Compound & Symmetry & Case & Functional & Remark & Result & lab value \\
\hline
BaCaSn2O6 & Pmn21 & - & MS-B86bl & - & calculated width of the largest electronic gap close to E$_F$ 2.179 eV; calculated energy gap between occupied and unoccupied states 2.179 eV & - \\
chalcopyrite CuGaSe$_2$ & I$\bar{4}$2d, no. 122 & Cr dopant on a Cu site, 1/8 substitution & r²SCAN+rVV10 & - & calculated width of the largest electronic gap close to E$_F$ 0.250 eV; calculated energy gap between occupied and unoccupied states 0.000 eV & undoped CuGaSe2 (chalcopyrite, I-42d): band gap = 1.7 eV (direct) \\
hexagonal ordered W$_{0.75}$Mo$_{0.25}$S$_{1.5}$Se$_{0.5}$ & P$\bar{6}$m2, no. 187 & - & evGW0@r²SCAN & - & calculated width of the largest electronic gap close to E$_F$ 0.768 eV; calculated energy gap between occupied and unoccupied states 0.768 eV & - \\
Li2PdTeO6 & R3 & As substituting for Te, 1 in 4 & DFT (LDA) & - & calculated width of the largest electronic gap close to E$_F$ 1.718 eV; calculated energy gap between occupied and unoccupied states 0.000 eV & - \\
monoclinic ordered In$_{0.25}$Ga$_{0.25}$Al$_{0.5}$N & C2/m, no. 12 & neutral N-site vacancy (next to 3 Al, 2 Ga and 1 In), supercell size: 32 atoms & DFT-PBEsol & - & calculated width of the largest electronic gap close to E$_F$ 1.585 eV; calculated energy gap between occupied and unoccupied states 0.000 eV & - \\
NaAl11N12 & P1 & close pair & HISS & - & calculated width of the largest electronic gap close to E$_F$ 2.509 eV; calculated energy gap between occupied and unoccupied states 0.806 eV; total magnetization of the cell 4 Bohr magnetons; maximum spin magnetic moment on a single atom 0.656 Bohr magnetons & - \\
orthorhombic As3 Cs1 Rb1 & Fmmm, no. 69 & K dopant on a Cs site, 1/6 substitution & DFT-HSE06 & - & calculated width of the largest electronic gap close to E$_F$ 0.894 eV; calculated energy gap between occupied and unoccupied states 0.894 eV & - \\
hexagonal Ga$_2$S$_3$ & - & Ti dopant on a Ga site (site 1 of 2), 1/12 substitution & DFT-r2SCAN & - & calculated width of the largest electronic gap close to E$_F$ 0.843 eV; calculated energy gap between occupied and unoccupied states 0.843 eV & undoped Ga2S3 (α, monoclinic, Cc): optical gap = 3.44 eV \\
tetragonal Cd2 Hg1 S1 Te2 & I$\bar{4}$m2, no. 119 & - & DFT-HSE06 & - & calculated width of the largest electronic gap close to E$_F$ 0.766 eV; calculated energy gap between occupied and unoccupied states 0.766 eV & - \\
monoclinic ordered Ge$_{0.7}$Si$_{0.3}$ & Cm, no. 8 & neutral Si antisite on the Ge site (site 4 of 7), supercell size: 30 atoms & DFT-HSE06 & - & calculated width of the largest electronic gap close to E$_F$ 1.017 eV; calculated energy gap between occupied and unoccupied states 1.017 eV & - \\
FrBe2BO3F2 & R32 & neutral Fr vacancy, 36-atom cell & r²SCANh & - & calculated width of the largest electronic gap close to E$_F$ 7.214 eV; calculated energy gap between occupied and unoccupied states 0.000 eV; total magnetization of the cell 1 Bohr magnetons; maximum spin magnetic moment on a single atom 0.096 Bohr magnetons & - \\
Ag2Cd4Tl2S7Cl & P1 & middle pair & r²SCANh & - & calculated width of the largest electronic gap close to E$_F$ 1.250 eV; calculated energy gap between occupied and unoccupied states 1.250 eV & - \\
CsScMo2O8 & P-3m1 & V substituting for Mo, 1 in 6 & r²SCAN+rVV10 & doubtful: the cell's symmetry or starting geometry may have kept it from a lower structure & calculated width of the largest electronic gap close to E$_F$ 3.723 eV; calculated energy gap between occupied and unoccupied states 0.000 eV & - \\
cubic Al1 Hf1 Li1 Pt1 & F$\bar{4}$3m, no. 216 & neutral Pt-site vacancy, supercell size: 32 atoms & DFT-PBEsol & - & calculated width of the largest electronic gap close to E$_F$ 0.755 eV; calculated energy gap between occupied and unoccupied states 0.755 eV & - \\
AgCuIn2Se4 & I-42m & - & r²SCANh & - & calculated width of the largest electronic gap close to E$_F$ 0.587 eV; calculated energy gap between occupied and unoccupied states 0.587 eV & AgCuIn2Se4 (alloy, I-42d): band gap = 1.09 eV (film, 300 K, optical transmission) \\
rhombohedral Cl6 In2 Rb1 Sc1 & R3, no. 146 & neutral In-site vacancy (site 1 of 2), supercell size: 30 atoms & RS-DDH & - & calculated width of the largest electronic gap close to E$_F$ 2.216 eV; calculated energy gap between occupied and unoccupied states 2.193 eV; total magnetization of the cell 1 Bohr magnetons; maximum spin magnetic moment on a single atom 0.396 Bohr magnetons & - \\
wurtzite ZnS & P6$_3$mc, no. 186 & - & DFT-HSE06 & - & calculated width of the largest electronic gap close to E$_F$ 3.352 eV; calculated energy gap between occupied and unoccupied states 3.352 eV & band gap = 3.91 eV (2H, 2 K, gap at Gamma) \\
rhombohedral Cd1 O6 Sc2 Sn1 & R3, no. 146 & Zr dopant on a Sc site (site 2 of 2), 1/8 substitution & DFT-PBEsol & - & calculated width of the largest electronic gap close to E$_F$ 2.505 eV; calculated energy gap between occupied and unoccupied states 0.000 eV & - \\
tetragonal In2 S2 Te1 & I4$_1$md, no. 109 & Sb dopant on a S site, 1/12 substitution & DSH & - & calculated width of the largest electronic gap close to E$_F$ 1.380 eV; calculated energy gap between occupied and unoccupied states 0.000 eV; total magnetization of the cell 1 Bohr magnetons; maximum spin magnetic moment on a single atom 0.259 Bohr magnetons & - \\
monoclinic La2 O6 Pt1 Zn1 & P2$_1$/c, no. 14 & Se dopant on an O site (site 3 of 3), 1/24 substitution & r²SCAN0+SOC & - & calculated width of the largest electronic gap close to E$_F$ 3.945 eV; calculated energy gap between occupied and unoccupied states 3.945 eV & - \\
Ga4Al4Te3Se5 & P3m1 & Sb substituting for Se (site 2 of 5), 1 in 20 & HSE06+D3(BJ) & - & calculated width of the largest electronic gap close to E$_F$ 1.000 eV; calculated energy gap between occupied and unoccupied states 0.198 eV; total magnetization of the cell 1 Bohr magnetons; maximum spin magnetic moment on a single atom 0.312 Bohr magnetons & - \\
orthorhombic Ge1 O3 Zn1 & Pnma, no. 62 & Ga dopant on a Zn site, 1/8 substitution & DFT-PBEsol & - & calculated width of the largest electronic gap close to E$_F$ 1.700 eV; calculated energy gap between occupied and unoccupied states 0.000 eV & - \\
monoclinic Ba1 In1 O5 Ta1 & C2/c, no. 15 & neutral Ba-site vacancy, supercell size: 32 atoms & DD-RSH-CAM & doubtful & calculated width of the largest electronic gap close to E$_F$ 3.794 eV & - \\
monoclinic Ba$_2$BiSbO$_6$ & - & - & DFT-HSE06 & - & calculated width of the largest electronic gap close to E$_F$ 2.856 eV; calculated energy gap between occupied and unoccupied states 2.856 eV & - \\